revPBE+D3 gives CdCl2-type CoCl₂ (R3̄m) (remark: D3 may have made this false; of the electrons alone, at long wavelengths) a refractive index of 2.55 and a birefringence δ of 0.867. Experimentally, it has a refractive index of 1.51 (at 630 nm).

DFT-LDA gives tetragonal KN₃ (remark: of the electrons alone, at long wavelengths) a refractive index of 1.66 and a birefringence δ of 0.252. Experiment gives it a size of the birefringence of 0.14 (at 589 nm, approximate value).

HSE06+D3 predicts that orthorhombic perovskite NdScO₃ (remark: of the electrons alone, at long wavelengths) has a refractive index of 2.06 and a birefringence δ of 0.0481. When NdScO3 (Pnma) is measured, the refractive index is 2.15 (film, ellipsometry at 400 nm).

revPBE+D3 gives wolframite-type MgWO₄ (P2/c) (remark: of the electrons alone, at long wavelengths) a refractive index of 2.08 and a birefringence δ of 0.229. Measurements on MgWO4 (P2/c) find a refractive index of 2.0478 (at 633 nm, middle principal value, prism coupler).

revPBE gives BeAlSiO₄(OH) (P2₁/c) (remark: of the electrons alone, at long wavelengths) a refractive index of 1.69 and a birefringence δ of 0.0182. Experimentally, BeAlSiO4(OH) (P21/c) has a refractive index of 1.66 (euclase, at 589 nm) and a size of the birefringence of 0.02 (euclase, at 589 nm).

HSEsol gives zinc-blende GaAs (remark: of the electrons alone, at long wavelengths) a refractive index of 3.29 and a birefringence δ of 0.000. In the lab, it shows a refractive index of 3.455 (at 1127 nm, 295 K).

r²SCAN with independent particles and r²SCAN's gap, at 589 nm predicts that LiIO₃ (P6₃) (single point on the r2SCAN geometry) has a refractive index of 2.06 and a birefringence δ of 0.264. In experiments on it, the refractive index is 1.86 (single crystal) and the size of the birefringence is 0.1406 (α, single crystal, at 1060 nm).

DFT (PBEsol) predicts that eulytine (Bi₄Si₃O₁₂) (remark: of the electrons alone, at long wavelengths) has a refractive index of 2.08 and a birefringence δ of 0.000. Measurements on it find a refractive index of 2.05 (eulytine, at 589 nm).

HSE06+D3 gives Ag₂MoO₄ (Fd3̄m) (remark: D3 may have made this false; of the electrons alone, at long wavelengths) a refractive index of 2.06 and a birefringence δ of 0.000.

revPBE+D3 predicts that Bi₂O₂Se (I4/mmm) (remark: of the electrons alone, at long wavelengths) has a refractive index of 3.53 and a birefringence δ of 0.498.

r²SCAN0 predicts that double perovskite Sr₂YTaO₆ (remark: of the electrons alone, at long wavelengths) has a refractive index of 1.92 and a birefringence δ of 0.00824.

r²SCAN0 predicts that α-Bi2O2(SeO3) (Aem2) (remark: of the electrons alone, at long wavelengths) has a refractive index of 2.04 and a birefringence δ of 0.113.

r²SCAN with independent particles and HSE06's gap, at long wavelengths gives Gd₂CuO₄ (I4/mmm) (single point on the r2SCAN geometry) a refractive index of 2.26 and a birefringence δ of 0.426.

HSE06 hybrid DFT predicts that rock-salt CsF (Fm-3m) (remark: of the electrons alone, at long wavelengths) has a refractive index of 1.48 and a birefringence δ of 0.000. Experiment gives it a refractive index of 1.478 (cubic, at 589 nm, 298 K).

r2SCAN meta-GGA gives KVO3 (Pbcm) (on the r2SCAN+D4 structure) (remark: of the electrons alone, at long wavelengths) a refractive index of 1.78 and a birefringence δ of 0.125. As measured, it has a refractive index of 1.842 (at 589 nm, middle principal value) and a size of the birefringence of 0.142.

r2SCAN meta-GGA predicts that cubic SrTiO₃ (Pm3̄m) (geometry optimized at the r²SCAN-D4 level) (remark: of the electrons alone, at long wavelengths) has a refractive index of 2.37 and a birefringence δ of 0.000. Experiment gives it a refractive index of 2.41 (cubic, mean index). Experiment gives SrTiO3 (phase not stated) a size of the birefringence of 0.0024 (single crystal, fully 18O-substituted, approximate low-temperature maximum, under 1.40 kV/cm along [110], rotating analyzer).